In the lab, the (110) surface of CdTe (F-43m) shows an ionisation energy of 5.78 eV ((110) face). LDA gives the (110) facet of sphalerite-type CdTe (9.4-Å-thick slab) a VBM depth below vacuum of 5.48 eV.
SevenNet-l3i5 (machine-learned potential) gives hexagonal Zr3CuAu3Pb2 [P-62m] (remark: doubtful: it relaxed to a cell whose proportions differ from the given one's by over 8%) a C11 of -98.82 GPa, a C12 of 286.9 GPa, a C13 of 90.30 GPa, a C33 of 110.9 GPa, a C44 of 23.37 GPa and a max. Γ phonon freq. (computed cell) of 180.7 1/cm.
SevenNet-l3i5 (machine-learned potential) gives tetragonal Pb2ZrTiO6 [P4mm] a V/N of 14.4 Å3/atom.
revPBE+D3 predicts that a two-dimensional crystal of beta-InSe (2 layers thick) has a VBM depth below vacuum of 5.59 eV.
PBEsol gives rhombohedral InCu3O2 [R-3m] an E_f of -0.42 eV/atom.
MACE-MPA-0 (machine-learned potential) gives L10 PdNi [P4/mmm] a Hill shear modulus of 73.61 GPa, a Young's modulus (Voigt–Reuss–Hill average) of 193.7 GPa, a C11 of 272.4 GPa, a C12 of 96.04 GPa, a C13 of 153.1 GPa and a C33 of 227.2 GPa.
PBEsol gives monoclinic ZrTaNbGa9 [Cm] a theoretical density of 8.610 g/cm^3, an average nearest-neighbor distance of 2.680 angstrom, a cell length a of 13.91 angstrom, a unit-cell parameter b of 5.386 angstrom, a cell length c of 5.156 angstrom and a β (conventional cell) of 97.81 °.
rVV10 gives Al on the Hg site (AlHg) (next to 1 Se and 5 Te) in monoclinic SnHgSeTe [Pm] (-1.6% biaxial strain in the (100) plane ({100} in the parent tetragonal cell), 1/8 doping) a substitution energy E_sub of -0.81 eV.
PBE predicts that a (11-20)-oriented film of CdSiAs2 (roughly 8 angstroms thick, using the ordered phase's crystallographic axes) has a VBM depth below vacuum of 4.87 eV.
PBEsol gives Ga4C3 [R-3m] (remark: doubtful: the gap is so narrow that the bands may be inverted) an electron band mass of 0.21 m₀.
PBE gives Co on the Pt site (CoPt) in MnP-type PtSi (1/16 substitution) a cell length a of 5.611 angstrom, a unit-cell parameter b of 3.608 angstrom, a cell length c of 5.984 angstrom, a ⟨d⟩ from the doped site to its 10 NNs of 2.599 angstrom and a change in average atomic volume of -1.471 %.
PET-MAD-S 1.6 (machine-learned potential) predicts that trigonal Cd2AsCl [P3m1] has a C44 of 6.80 GPa, a Poisson's ratio (Voigt–Reuss–Hill average) of 0.352, a v_L (polycrystal) of 3.092 km s⁻¹, a speed of sound (shear waves, polycrystal) of 1.476 km s⁻¹ and an elastic Debye temperature θ_D of 160.2 K.
PBEsol gives the (100) facet of β-AlGaO3 (11.8-Å-thick slab) (remark: doubtful: it includes the strain energy of another functional's geometry) a surface energy per unit area of 0.80 J/m².
vdW-DF-C09 gives monoclinic WMoS2Te2 [Cm] a V/N of 20.9 Å3/atom.
LDA gives the (001) facet of monoclinic IrCoGeSi [P2_1] (9.6-Å-thick slab) a N(E) within ~0.2 eV of E_F of 0.764 states/eV per atom.
PBEsol gives the (110) facet of zinc-blende HgS (16.6-Å-thick slab) a surface energy per unit area of 0.25 J/m².
HSE06@PBE predicts that a (111)-oriented film of Na2S (around 11 angstroms thick, outermost sodium swapped out for potassium) has a calculated bandgap energy of 2.23 eV.
Measurements on SiO2 (C2221) find a volume of 15.08 Å³/atom (diffraction). Vashishta (force field) predicts that orthorhombic tridymite (SiO2) [C222_1] has a V/N of 14.4 Å3/atom.
PBE gives a (111)-oriented film of Pt (around 9 angstroms thick, outermost platinum swapped out for rhodium) a N(E) within ~0.2 eV of E_F of 1.983 states/eV per atom, a DOS spin polarization near E_F of -0.10 % and a maximum spin magnetic moment on a single atom of 0.715 μB.
LDA predicts that a neutral O vacancy (next to 1 O, 2 Si and 1 Sn) in SnGeSi2O8 [Cmmm] (24-atom cell, from the pure elements) (remark: doubtful: it includes the strain energy of another functional's geometry) has a formation energy of 4.35 eV.
PBEsol gives the (110) surface of In2Si2O7 [C2/m] (5.2 Å film) (remark: doubtful: it includes the strain energy of another functional's geometry) a surface energy per unit area of 1.15 J/m².
PBE+D3(BJ) gives Te on the S site (TeS) in trigonal Bi4SeS [P-3m1] (1/6 substitution) a cell length a of 4.152 angstrom, a cell length c of 23.85 angstrom, a ⟨d⟩ from the doped site to its 3 NNs of 3.112 angstrom and a change in average atomic volume of 1.624 %.
As measured, Hg3Te2Br2 (I213) has a = 9.53 Å. PBEsol predicts that cubic Hg3Te2Br2 [I2_13] has a cell length a of 9.618 angstrom.
Measurements on Mo0.5W0.5Se2 (monolayer, P63/mmc) find an optical gap of 1.63 eV (monolayer, 12 K, photoluminescence). PBE gives WMoSe4 [P-1] a calculated maximum bandgap in the neighbourhood of the Fermi energy of 0.808 eV and a calculated HOMO-LUMO gap of 0.808 eV.
PBEsol predicts that Sb on the Nb site (SbNb) in hexagonal Ta2NbN3 [P-62m] (1/6 substitution) has a substitution energy E_sub of 6.65 eV.
PBEsol predicts that triclinic Ga5N2SbAs2 [P1] has an alloy formation enthalpy from the C2 parent compounds Ga5N2As3 and Ga5N2Sb3 of 16.38 meV atom⁻¹.
r²SCAN predicts that Hf substituting for Nb in TiNbCuAl5 [P4/mmm] (1 in 4) has a cell length a of 3.823 angstrom, a cell length c of 8.558 angstrom, a ⟨d⟩ from the doped site to its 12 NNs of 2.889 angstrom and a change in average atomic volume of 1.311 %.
PBEsol predicts that tetragonal ThAsTe [P4/nmm] has a V/N of 26.4 Å3/atom.
r2SCAN0 gives Si on the Ga site (SiGa) (site 1 of 5) in orthorhombic InGa5PSb5 [Pmm2] (10% Si doping) (remark: doubtful) a M_tot per cell of 0.000 μB and a maximum spin magnetic moment on a single atom of 0.000 μB.
SCAN gives orthorhombic MoSSe [Imm2] a m_h* (harmonic average over directions) of 0.789 m₀.
PBEsol gives the (11-20) facet of theta-TaN [P-6m2] (7.3-Å-thick slab) a surface energy per unit area of 3.45 J/m².
WC predicts that the (100) facet of tetragonal Pb2SSe [P4/nmm] (4.3-Å-thick slab) (remark: doubtful: it includes the strain energy of another functional's geometry) has a surface energy per unit area of 0.33 J/m².